DFT results

crystal, symmetry, functional, spin magnetic moment of Ni [Bohr magnetons], lab value
pyrite-type NiS2, Pa-3, PBE0, 1.52, ordered moment = 1.17 μB (for Ni)
millerite (NiS), R3m, PBE0, 1.20, "NiS (P63/mmc): ordered moment = 1.45 μB (powder, for Ni, 4.2 K, neutron diffraction)"